First-principles data

With DFT-HSE06, we obtain for Ba3Se4SiTe (P4/ncc, No. 130) a calculated minimum direct band gap of 2.56 eV.
With r²SCAN+rVV10, we obtain for Be2GeSiP4 (I-42m) a calculated minimum direct band gap of 1.41 eV.
Calculations on O6Sb2Zn (P4_2/mnm, No. 136) with DFT-HSE06 yield a calculated minimum direct band gap of 2.85 eV, a calculated band gap including spin-orbit coupling of 2.86 eV, a theoretical density of 6.62 g/cc and an energy above the convex hull of competing phases of -117 meV per atom. In experiments on O6Sb2Zn (P42/mnm), the band gap is 3.31 eV (single crystal, 295 K, UV-vis absorption edge), the band gap is 3.38 eV (tri-rutile, single crystal, optical absorption) and the density is 6.75 g/cm³ (tetragonal, C4 type).
Calculations on Ta2O5 (tantalum oxide) (Pnma, No. 62) with DFT-HSE06 yield a calculated minimum direct band gap of 4.68 eV. Measurements on Ta2O5 (Amm2) find a band gap of 4.0 eV (powder, diffuse reflectance).
Calculations on La8Li2O26Si6 (P-6, No. 174) with DFT-HSE06 yield a calculated minimum direct band gap of 5.30 eV and a calculated band gap including spin-orbit coupling of 5.02 eV.
With DFT-r2SCAN, we obtain for Bi2Th2O7 (Fd-3m) a calculated minimum direct band gap of 1.48 eV and a calculated band gap including spin-orbit coupling of 1.40 eV.
With DFT-HSE06, we obtain for O4Pm2SeSi (Pbcm, No. 57) (remark: 4f levels left out) a calculated minimum direct band gap of 3.70 eV and a calculated band gap including spin-orbit coupling of 3.62 eV.
With DFT-HSE06, we obtain for Sm2MgZrO6 (samarium magnesium zirconium oxide) (P2_1/c, No. 14) (remark: 4f levels left out) a calculated minimum direct band gap of 6.17 eV.
With DFT-HSE06, we obtain for Cs2ZnTe2 (cesium zinc telluride) (Pccm, No. 49) a calculated minimum direct band gap of 2.99 eV.
With r²SCANh, we obtain for Be5CN2 (I-4m2, No. 119) a calculated minimum direct band gap of 3.62 eV, a theoretical density of 2.60 g/cc and an energy above the convex hull of competing phases of 112 meV per atom.
Calculations on BaCu2GeS4 (P3_121, No. 152) with DFT-HSE06 yield a calculated minimum direct band gap of 2.39 eV. Experimentally, BaCu2GeS4 (P3121) has a band gap of 2.47 eV (powder).
With DFT-HSE06, we obtain for Y2Zn3N4 (P21/m) a calculated minimum direct band gap of 2.60 eV and a calculated band gap including spin-orbit coupling of 2.60 eV.